{"compound": "zirconium tantalum molybdenum carbide Zr₂Ta₂MoC₅", "space_group": "Imm2", "method": "rev-vdW-DF2", "electronic density of states near the Fermi level (within about 0.4 eV) [states/eV per atom]": 0.348}
{"compound": "intermetallic FeCo₃Ga₂", "space_group": "P4/mmm", "method": "DFT-r2SCAN", "remark": "doubtful: the cells may be in different spin or electronic states, so their differences needn't come from the stated change", "avg. NN distance rNN [angstrom]": 2.463, "minimum atomic pair distance r_min [angstrom]": 2.447}
{"compound": "L12 Rh₃Ta(111) surface", "space_group": "Pm3̄m", "system": "8.9 Å thick film", "method": "r²SCAN+SOC", "surface energy γ [J/m2]": 2.6}
{"compound": "1T-PtS₂", "space_group": "P3̄m1", "system": "Zr atom occupying a Pt lattice site (Zr_Pt), 1 in every 9 substituted", "method": "rev-vdW-DF2", "computed max. energy gap near EF [eV]": 0.533, "computed E_LUMO − E_HOMO [eV]": 0.533, "expt.": "undoped PtS2 (P-3m1): band gap 0.95 eV (layer-type structure)"}
{"compound": "Ni8Ge3Si", "space_group": "Imm2", "method": "OFR2", "electronic density of states near the Fermi level (within about 0.4 eV) [states/eV per atom]": 0.556}
{"compound": "intermetallic Mn₂IrAl(110) surface", "space_group": "F4̄3m", "system": "4.1 Å thick film", "method": "DFT-r2SCAN", "work function φ [eV]": 4.2}
{"compound": "delafossite CuScO₂", "space_group": "R3̄m", "method": "HISS", "computed max. energy gap near EF [eV]": 4.281, "computed E_LUMO − E_HOMO [eV]": 4.281, "expt.": "optical gap 3.88 eV (3-layer polytype, powder, UV-vis absorption spectra)"}
{"compound": "rock-salt InP", "space_group": "Fm-3m", "system": "Ti substituting for In, 1 in 16", "method": "DFT-PBEsol", "substitution energy E_sub [eV]": -1.4}